| formula | space group | case | functional | remark | volume [Å³ per atom] | expt. |
|---|---|---|---|---|---|---|
| CsCl-type SiRu | Pm-3m | +0.8% biaxial strain in the (001) plane | PET-OMat-S (machine-learned potential) | - | 12.8 | - |
| HfNI | R-3m | - | MACE-MPA-0+D3(BJ) (machine-learned potential) | - | 20.5 | - |
| SrCaTiO4 | I4mm | -1% biaxial strain in the (001) plane | SevenNet-0 (machine-learned potential) | - | 13.2 | - |
| AlTaO4 | Cmc21 | at 10 GPa | DFT-PBEsol | - | 11.1 | AlTaO4 (C2/m) at ambient pressure: volume = 11.73 Å³/atom (diffraction) |
| CSi2O6 | C222 | - | DFT-PBEsol | - | 11.6 | - |
| Ta3VC4 | P21/m | - | SevenNet-0 (machine-learned potential) | - | 10.7 | - |
| Ca2In | Pnma | +2% biaxial strain in the (001) plane | DFT (r2SCAN) | - | 33.1 | unstrained Ca2In (Pnma): volume = 32.53 Å³/atom (diffraction) |
| TaVN2 | P4/mmm | - | MACE-MPA-0 (machine-learned potential) | - | 9.8 | - |
| LaLuAl2O6 | P4/mmm | - | DFT-PBE | - | 10.6 | - |
| Ba2RuTaO6 | P4/mmm | - | DFT-PBE | - | 13.6 | - |
| Fe3Si | Pm-3m | - | LAK | doubtful | 12.3 | Fe3Si (Fm-3m): volume = 11.34 Å³/atom (diffraction) |
| Ti2Cr2AlN3 | P63mc | -4.5% biaxial strain in the (0001) plane | DFT-PBE | - | 10.2 | - |